First-principles data

Ge substituting for Ga in Ag6ZnGa (P4/mmm) (1 in 4) was studied in DFT-r2SCAN, where its cell length a equals 4.071 Å, its c-axis length equals 8.096 Å, its average of the 12 shortest interatomic distances from the doping site equals 2.898 Å and its per-atom volume change ΔV/V0 equals 0.450 %.
Within DFT-r2SCAN, a sheet of Li2ReBr6 (P-31m) (2 layers) (remark: not the ground state) is found to have a computed electronic band gap of 1.7 eV.
Within DFT-HSE06, an Ir_Mo center in hexagonal Ga2Mo2C (P6_3/mmc, no. 194) (substituted fraction x = 1/16) (remark: doubtful) is found to have an energy of substitution of 1.1 eV.
Bi2S3 (P31c) was studied in DFT-PBEsol, where its volume equals 25 Å³ per atom. Measurements on Bi2S3 (Pnma) find a volume of 24.91 Å³/atom (diffraction).
Within HISS, Fe5O8 (C2/m) is found to have a magnetic moment per atom of 1.4 μB per atom.
Cr2Nb2C3Si (P3m1) was studied in BEEF-vdW, where its density of states N(E) averaged over approximately EF ± 0.4 eV equals 0.615 states/eV per atom, its spin polarisation near the Fermi level equals 33.07 % and its maximum spin magnetic moment on a single atom equals 1.969 Bohr magnetons.
Within DFT-r2SCAN, monoclinic dibarium trisilicate (P2_1/c, no. 14) is found to have a formation energy per atom of -3.2 eV atom⁻¹. Experimentally, it has a formation enthalpy of -1000.2 kcal/mol (298 K).
Within EAM (force field), TiTa2W2Mo4 (C2/m) is found to have a volume of 16 Å³ per atom.
The (010) surface of monoclinic BaCF (C2/m, no. 12) (8.7-Å-thick slab) was studied in HISS, where its CBM depth below vacuum equals 0.7 eV.
Within EAM (force field), tetragonal PtTa2 (I4/mcm, no. 140) is found to have a volume of 18 Å³ per atom.
Within DFT-r2SCAN, monoclinic ordered Sc4Pt2CuZn0.5Cd0.5 (P2/m, no. 10) is found to have a density of states N(E) averaged over approximately EF ± 0.4 eV of 0.582 states/eV per atom and an excess enthalpy over a mechanical mixture of R-3m Sc4Pt2CuZn and R-3m Sc4Pt2CuCd of 1.253 meV/atom.
tetragonal Ru2CsAs2 (I4/mmm, no. 139) was studied in DFT-HSE06, where its bulk modulus K equals 41 GPa.
Within DFT-PBEsol, a Pt_Ni center in monoclinic nickel tungstate (P2/c, no. 13) (substituted fraction x = 1/4) (remark: doubtful: the moment doesn't fit the electron count, so bands are partly filled on this k-mesh) is found to have a net spin magnetic moment per cell of 4.32 Bohr magnetons and a maximum spin magnetic moment on a single atom of 1.367 Bohr magnetons.
Within DFT-HSE06, Nb6CuAs2 (P-62m) is found to have a formation energy per atom of -0.4 eV atom⁻¹.
cubic Co4Cr3Mn5Ge4 (P-43m, no. 215) was studied in DFT-PBEsol (remark: doubtful), where its ρ equals 8.645 g cm⁻³, its average nearest-neighbor distance equals 2.453 Å, its cell length a equals 5.686 Å, its mean Cr–neighbor distance (8 nearest neighbors) equals 2.464 Å and its mean Mn–neighbor distance (8 nearest neighbors) equals 2.461 Å.
Within DFT-PBEsol, the (11-20) surface of hexagonal CdBaOS (P6_3mc, no. 186) (4.2-Å-thick slab) is found to have a surface energy of 0.5 J/m^2.